- face-centered cubic Ir, +3% (110) biaxial strain: MN12-SX calculated electronic band gap 0.00 eV; vs experimental value: unstrained Ir (Fm-3m): band gap = 0 eV (a metal, no gap)
- NiSi₂P₃ (Cm, monoclinic), Imm2-ordered: r2SCAN calculated electronic band gap 0.00 eV
- ZrVW (Imma), +2.4% uniaxial strain along [001]: PET-MAD-S 1.6 (machine-learned potential) E(ε) − E(0) 4.630 meV atom⁻¹, stress along the uniaxial loading direction (positive for tension) 3.593 GPa
- Cs2CuH4 (I4/mmm): LDA (remark: doubtful: it includes the strain energy of another functional's geometry) heat of formation -0.12 eV per atom
- NaBiS2 (Pm): RPA@r2SCAN configurational energy relative to the ordered R3m structure containing 40% unlike pairs 42.30 meV atom⁻¹
- Ag2SnCl6 (R-3): RS-DDH calculated electronic band gap 4.00 eV
- Co₈Sn (I4/mmm, tetragonal), FM ordering: r2SCAN magnetic moment 1.55 μ_B/atom
- MnCo₇ (Fm-3m, cubic), +2% biaxial (001) strain at constant perpendicular cell length: LAK DOS within ~0.2 eV of EF 0.571 states/eV per atom, degree of spin polarisation around EF -58.05 %, largest atomic spin magnetic moment 3.366 Bohr magnetons
- Pb5SSe3Te (R3m): PBEsol heat of formation -0.50 eV per atom
- In3NP2 (P3m1), +1.6% biaxial strain in the (0001) plane, other dimensions held: r2SCAN calculated electronic band gap 0.00 eV
- Ni₄CuAl₃ (P4/mmm, tetragonal), keeping the Ni₄AuAl₃ lattice: r2SCAN calculated electronic band gap 0.00 eV
- Ti3Nb2Cr2 (C2/m): MACE-MPA-0 (machine-learned potential) mean atomic volume 15.8 A^3/atom